Computed values

With rVV10, we obtain for alpha-tin monosulfide a lattice constant a of 11.52 Å, a lattice constant b of 4.066 Å, a lattice constant c of 4.436 Å, a density of 4.818 g/cm³, a mean distance to the nearest neighbour of 2.682 Å and a mean spacing of the layers of 5.761 Å. As measured, it has a = 11.19, b = 3.98, c = 4.33 Å (295 K, synchrotron powder XRD, on the paper's own axes) and a density of 5.2 g/cm³ (orthorhombic). Calculations on hexagonal In3Sr(0001) surface in P6_3/mmc, No. 194 (slab thickness = 5.0 Å) with PET-OMAD-S (machine-learned potential) yield a surface energy of 0.6 J/m².